{"compound": "V₂Ca₂O₇", "space_group": "P1̄, No. 2", "system": "+3% uniaxial strain along [010]", "method": "DFT-HSE06", "theoretical lowest direct bandgap [eV]": 4.560, "measured": "unstrained V2Ca2O7 (P-1): band gap = 2.67 eV (powder, UV-visible absorption edge)"}
{"compound": "PtSnMoS₆", "space_group": "Cm, No. 8", "method": "r2SCAN+rVV10", "mean distance d_avg of the 6 nearest atoms from the Mo site [angstrom]": 2.443}
{"compound": "Al₂Rh₃Fe", "space_group": "P4/mmm, No. 123", "system": "-3% uniaxial strain along [100]", "method": "DFT-r2SCAN", "volume [Å^3/atom]": 13.1}
{"compound": "2H-VTe₂", "space_group": "P6₃/mmc, No. 194", "method": "DFT (LDA)", "theoretical band gap Eg [eV]": 0.00}